Computed values

Crystal & Symmetry & Case & Functional & Result & experiment \\
\hline
Ba1 Ga1 H1 Sn1 & P3m1 & - & r²SCAN & formation energy -0.62 eV/atom & - \\
Au2 Cd1 Pd1 & P4/mmm & - & LDA & theoretical band gap 0.00 eV & - \\
CsBiS2 & R-3m & - & r²SCAN+rVV10 & change of the mean refractive index with pressure 9.63 10⁻³ per GPa; largest stress-optic coefficient 51.81 per TPa; largest acousto-optic figure of merit for longitudinal sound 28.25 10⁻¹⁵ s³/kg; largest Brillouin figure n⁷p²/ρv 800 10⁻⁹ m² s/kg & - \\
alpha-PbO2-type SnO2 & Pbcn & - & HSE06 & theoretical band gap 3.21 eV & SnO2 (Pbcn): band gap = 3.74 eV (film, optical transmission) \\
Hf1 O1 Ti1 & P3m1 & - & r²SCAN & net magnetic moment 0.00 μB/atom & - \\
niobium diboride & I4$_1$/amd & - & r²SCAN & formation energy -0.74 eV/atom & NbB2 (P6/mmm): formation enthalpy = -251.2 kJ/mol (298 K) \\
caesium sodium bismuth chloride & Fm$\bar{3}$m & - & r²SCAN & static dielectric constant 9.8 & - \\
Ir1 La3 Pt2 Sn3 & P$\bar{6}$2m & - & r²SCAN & theoretical band gap 0.00 eV & - \\
Hg1 Mg2 Sr2 & Immm & - & r²SCAN, from the optical spectrum & plasma energy of the free electrons 3.50 eV & - \\
LiAgBr2 & I41/amd & - & DD-RSH-CAM with spin-orbit coupling & theoretical excess of the least direct gap over the band gap by DD-RSH-CAM 1.37 eV & - \\
Ta3Ga & Pm-3n & wavelength: 633, thickness: 10 & r²SCAN & least plasma energy over polarisations 4.86 eV; reflectance at 633 nm 56 %; plasmonic quality −ε1/ε2 at 633 nm 0.00; lightness L* 81; redness a* -3; yellowness b* 2 & - \\
K1 Pt2 S3 & R$\bar{3}$m & - & HSE06 & theoretical band gap 2.12 eV & - \\
KRu2Ge2 & Fddd & - & r²SCAN & net magnetic moment 0.00 μB/atom & - \\
Ge2 Ru1 Y2 & C2/m & - & r²SCAN & root-mean-square Fermi velocity 2.51 10⁵ m/s & - \\
Au3 Cu1 S2 & R$\bar{3}$m & - & r²SCAN+rVV10 & mean electron effective mass 0.26 m_e & - \\
Cs2CuInCl6 & R3m & - & HSE06 & theoretical band gap 2.50 eV & - \\
Hg3Ga2Te5Br2 & C2 & - & r²SCAN+rVV10 & formation energy -0.40 eV/atom & - \\
Pd4 Th3 & R$\bar{3}$ & - & r²SCAN+rVV10 & density 11.87 g/cm³; energy above competing phases 9 meV/atom; cohesive energy 6.07 eV/atom; states at Fermi level 0.69 per eV per atom & - \\
LiMnBr4 & I-4 & - & r²SCAN+U & density 3.36 g/cm³; energy above competing phases 129 meV/atom & - \\
Ba2 O6 Sn1 Th1 & R$\bar{3}$ & - & r²SCAN & hole mass in the heaviest direction 1.62 mₑ; holes' distance to the next band at their edge 0.32 eV; electrons' least distance to the next band, among the states near their edge 0.44 eV; holes' least distance to the next band, among the states near their edge 0.00 eV; distance from the electrons' edge to the other spin's 0.00 eV; distance from the holes' edge to the other spin's 0.00 eV & - \\
silver tetrachloroaurate & C2/c & - & r²SCAN+D4 & density 5.08 g/cm³; energy above competing phases 12 meV/atom & - \\
potassium tin triiodide & R3c & - & the Wannier-Mott model (on r²SCAN's masses and permittivity) & radius of the exciton by the Wannier-Mott model 30.7 Å; binding energy of the exciton by the Wannier-Mott model 0.039 eV & - \\
molybdenum oxide tetrachloride & P$\bar{1}$ & - & HSE06 & theoretical band gap 2.35 eV & - \\
Au3 Br1 Rb4 & Im$\bar{3}$m & - & r²SCAN+rVV10 & formation energy -0.67 eV/atom & - \\
wolframite-type scandium orthotantalate & - & - & r²SCAN, averaged at 300 K & mean hole mass 3.48 mₑ & - \\
LiBe2F5 & P21 & - & r²SCAN & net magnetic moment 0.00 μB/atom & - \\
Au1 K3 Se2 & R$\bar{3}$c & - & r²SCAN+rVV10 & density 3.85 g/cm³; energy above competing phases -48 meV/atom; cohesive energy 3.09 eV/atom & - \\
magnesium diazide & P6$_3$/m & - & PBEsol & volume 13.8 Å³/atom & - \\
B4 Ti3 & Immm & - & phonons alone in r²SCAN, at 300 K & mean free path of electrons at 300 K in r2SCAN 12.0 nm & - \\
K1 Mo2 O9 Ta1 & Cm & - & r²SCAN & density 4.86 g/cm³; energy above competing phases 3 meV/atom; cohesive energy 5.94 eV/atom & - \\
RbCuO2 & Cmcm & - & r²SCAN+rVV10 & net magnetic moment 0.00 μB/atom & - \\
rubidium dibromoiodate & Pnma & - & HSE06 & theoretical least direct gap 3.05 eV; theoretical band gap with spin-orbit coupling 2.88 eV & - \\